Compound & Symmetry & Case & lab value & Theory & Result \\
\hline
ordered Sn0.5Ge0.5 & No. 187 & -3% [0001] uniaxial strain & - & r2SCAN & lattice constant a 4.336 Å; lattice constant c 6.923 Å; density 5.638 g/cm³; mean distance to the nearest neighbour 2.544 Å; shortest distance from Sn to its first shell of neighbours 2.641 Å; longest distance from Sn to its first shell of neighbours 2.793 Å \\
PtIrNiV & No. 47 & - & - & r2SCAN & lattice constant a 3.610 Å; lattice constant b 3.763 Å; lattice constant c 3.901 Å; density 15.57 g/cm³; mean distance to the nearest neighbour 2.607 Å \\
Cd2CaCs2Se4 & No. 12 & (010) plane strained biaxially by -2% & - & r2SCAN & lattice constant a 16.23 Å; lattice constant b 4.443 Å; lattice constant c 8.287 Å; density 4.946 g/cm³; mean distance to the nearest neighbour 2.889 Å; shortest distance from Cd to its first shell of neighbours 2.572 Å \\
TiTe3 (titanium tritelluride) & No. 11 & 8 GPa & - & r2SCAN+D3(BJ) & lattice constant a 5.690 Å; lattice constant b 3.573 Å; lattice constant c 9.371 Å; density 7.590 g/cm³; mean distance to the nearest neighbour 2.759 Å; shortest distance from Ti to its first shell of neighbours 2.749 Å \\
cadmium germanium diphosphide chalcopyrite & - & -1.5% [001] uniaxial strain & unstrained CdGeP2 (chalcopyrite, I-42d): a = 5.741, c = 10.775 Å (298 K), density = 4.48 g/cm³ & HSE06 & lattice constant a 5.793 Å; lattice constant c 10.68 Å; density 4.580 g/cm³; mean distance to the nearest neighbour 2.391 Å; shortest distance from Cd to its first shell of neighbours 2.567 Å; longest distance from Cd to its first shell of neighbours 2.567 Å \\
Al3GaSb2Bi2 & No. 42 & -2% [010] uniaxial strain & - & HSE06 & lattice constant a 8.847 Å; lattice constant b 8.665 Å; lattice constant c 12.63 Å; density 5.571 g/cm³; mean distance to the nearest neighbour 2.683 Å; shortest distance from Al to its first shell of neighbours 2.668 Å \\
AgAu & No. 164 & - & - & r2SCAN & lattice constant a 2.892 Å; lattice constant c 9.637 Å; density 14.51 g/cm³; mean distance to the nearest neighbour 2.891 Å \\
YSeF (yttrium selenide fluoride) & No. 62 & - & a = 9.912, b = 4.08, c = 6.314 Å (diffraction, on the paper's own axes) & PBEsol & lattice constant a 11.39 Å; lattice constant b 4.052 Å; lattice constant c 5.560 Å; density 4.836 g/cm³; mean distance to the nearest neighbour 2.439 Å \\
AgH4MoNS4 & I-4 & - & a = 7.96 Å (powder diffraction) & HSE06+D3 & lattice constant a 7.931 Å; lattice constant c 5.804 Å; density 3.184 g/cm³; mean distance to the nearest neighbour 1.692 Å \\
InRh3Mg2 & No. 65 & - & - & r2SCAN & lattice constant a 4.417 Å; lattice constant b 13.25 Å; lattice constant c 3.145 Å; density 8.521 g/cm³; mean distance to the nearest neighbour 2.692 Å; shortest distance from Rh to its first shell of neighbours 2.682 Å \\
GeSi2 & No. 156 & - & - & r2SCAN & lattice constant a 3.895 Å; lattice constant c 9.537 Å; density 3.413 g/cm³; mean distance to the nearest neighbour 2.375 Å; shortest distance from Si to its first shell of neighbours 2.351 Å; longest distance from Si to its first shell of neighbours 2.406 Å \\
CuAg2C3N3S3 & Cm & +3.6% biaxial strain in the (001) plane & - & r2SCAN & lattice constant a 7.343 Å; lattice constant b 12.70 Å; lattice constant c 6.015 Å; density 2.893 g/cm³; mean distance to the nearest neighbour 1.524 Å; shortest distance from S to its first shell of neighbours 1.659 Å \\
LaFBr2 & P63/mmc & -0.75% uniaxial strain along [11-20] & - & HSE06+D3 & lattice constant a 4.209 Å; lattice constant c 14.34 Å; density 4.825 g/cm³; mean distance to the nearest neighbour 2.764 Å; shortest distance from F to its first shell of neighbours 2.418 Å; longest distance from F to its first shell of neighbours 2.434 Å \\
AlAg7 & No. 225 & - & - & r2SCAN & lattice constant a 8.162 Å; density 9.553 g/cm³; mean distance to the nearest neighbour 2.886 Å \\
Ag3AuLa2 & No. 25 & 1 GPa & - & r2SCAN & lattice constant a 3.666 Å; lattice constant b 4.772 Å; lattice constant c 8.285 Å; density 9.147 g/cm³; mean distance to the nearest neighbour 2.920 Å; shortest distance from La to its first shell of neighbours 3.257 Å \\
LuF3 (lutetium(III) fluoride) & No. 221 & Pm-3m starting model & LuF3 (orthorhombic, Pnma): density = 8.3 g/cm³ (298 K) & r2SCAN & lattice constant a 4.265 Å; density 4.964 g/cm³; mean distance to the nearest neighbour 2.133 Å; shortest distance from Lu to another atom 2.133 Å \\
ordered PtSe1.2Te0.8 & No. 156 & 0.5 GPa & - & r2SCAN+D3(BJ) & lattice constant a 3.873 Å; lattice constant c 25.21 Å; density 9.935 g/cm³; mean distance to the nearest neighbour 2.584 Å; shortest distance from Se to its first shell of neighbours 2.550 Å; longest distance from Se to its first shell of neighbours 2.573 Å \\
Al5GaP5As & No. 8 & 3 GPa & - & r2SCAN & lattice constant a 16.77 Å; lattice constant b 3.856 Å; lattice constant c 7.712 Å; density 2.972 g/cm³; mean distance to the nearest neighbour 2.350 Å; shortest distance from Al to its first shell of neighbours 2.342 Å \\
Si4C3Ge & No. 121 & - & - & HSE06 & lattice constant a 4.657 Å; lattice constant c 9.197 Å; density 3.680 g/cm³; mean distance to the nearest neighbour 1.963 Å; shortest distance from Ge to its first shell of neighbours 2.238 Å; longest distance from Ge to its first shell of neighbours 2.238 Å \\
3R-copper aluminum dioxide & - & +0.8% [11-20] uniaxial strain & unstrained CuAlO2 (R-3m): a = 2.856, c = 16.94 Å (295 K, powder X-ray diffraction); unstrained CuAlO2 (delafossite, R-3m): density = 5.06 g/cm³ & r2SCAN & lattice constant a 2.847 Å; lattice constant c 16.93 Å; density 5.113 g/cm³; mean distance to the nearest neighbour 1.870 Å; shortest distance from O to its first shell of neighbours 1.860 Å; longest distance from O to its first shell of neighbours 1.911 Å \\
TiHfN2S & No. 107 & - & - & HSE06 & lattice constant a 3.872 Å; lattice constant c 12.14 Å; density 5.224 g/cm³; mean distance to the nearest neighbour 2.086 Å; mean distance from S to its 2 nearest neighbours 2.317 Å \\
linzhiite (iron disilicide) & - & - & a = 2.69, c = 5.08 Å (ferdisilicite, tetragonal), density = 4.75 g/cm³ (tetragonal) & r2SCAN & lattice constant a 2.680 Å; lattice constant c 5.106 Å; density 5.072 g/cm³; mean distance to the nearest neighbour 2.340 Å \\
CsAuZnSe2 & Cmme & - & - & HSE06 & lattice constant a 6.420 Å; lattice constant b 14.00 Å; lattice constant c 6.696 Å; density 6.106 g/cm³; mean distance to the nearest neighbour 2.716 Å; mean distance from Se to its 3 nearest neighbours 2.486 Å \\
CoLuC2 & No. 38 & - & a = 3.421, b = 4.488, c = 5.989 Å (295 K, powder X-ray diffraction, on the paper's own axes) & r2SCAN & lattice constant a 3.435 Å; lattice constant b 4.442 Å; lattice constant c 5.911 Å; density 9.498 g/cm³; mean distance to the nearest neighbour 1.806 Å; mean distance from Lu to its 14 nearest neighbours 2.707 Å \\
ordered Sn0.375Si0.125Ge0.5 & No. 8 & 0.5 GPa & - & r2SCAN & lattice constant a 14.10 Å; lattice constant b 4.209 Å; lattice constant c 7.325 Å; density 5.233 g/cm³; mean distance to the nearest neighbour 2.524 Å; shortest distance from Ge to its first shell of neighbours 2.466 Å \\
BiAuO2 & No. 12 & - & - & r2SCAN & lattice constant a 12.12 Å; lattice constant b 3.595 Å; lattice constant c 6.749 Å; density 10.02 g/cm³; mean distance to the nearest neighbour 2.051 Å; β of the conventional cell 99.32 ° \\
Cd8S6SeTe & No. 160 & - & - & r2SCAN & lattice constant a 4.236 Å; lattice constant c 83.15 Å; density 5.006 g/cm³; mean distance to the nearest neighbour 2.573 Å \\
CaSc2O4 (calcium scandium oxide) & No. 63 & - & CaSc2O4 (Pnma): density = 3.89 g/cm³ & r2SCAN & lattice constant a 3.111 Å; lattice constant b 10.28 Å; lattice constant c 10.36 Å; density 3.888 g/cm³; mean distance to the nearest neighbour 2.112 Å \\
Mo2TiSi2C5 & No. 156 & - & - & r2SCAN & lattice constant a 3.168 Å; lattice constant c 13.59 Å; density 5.006 g/cm³; mean distance to the nearest neighbour 1.946 Å \\
zinc-blende magnesium telluride & - & - & a = 6.42 Å (zincblende); MgTe (wurtzite, P63mc): density = 3.86 g/cm³ (calculated density) & r2SCAN & lattice constant a 6.460 Å; density 3.742 g/cm³; mean distance to the nearest neighbour 2.797 Å; shortest distance from Te to its first shell of neighbours 2.797 Å; longest distance from Te to its first shell of neighbours 2.797 Å \\
2H-vanadium(IV) sulfide & - & - & - & r2SCAN+D3(BJ) & lattice constant a 3.168 Å; lattice constant c 12.06 Å; density 3.647 g/cm³; mean distance to the nearest neighbour 2.351 Å \\
wurtzite BP & P63mc & +1.5% biaxial strain in the (11-20) plane & unstrained BP (sphalerite, F-43m): density = 2.9 g/cm³ (low-temperature form) & HSE06 & lattice constant a 3.217 Å; lattice constant c 5.356 Å; density 2.917 g/cm³; mean distance to the nearest neighbour 1.964 Å; shortest distance from P to its first shell of neighbours 1.964 Å; longest distance from P to its first shell of neighbours 2.003 Å \\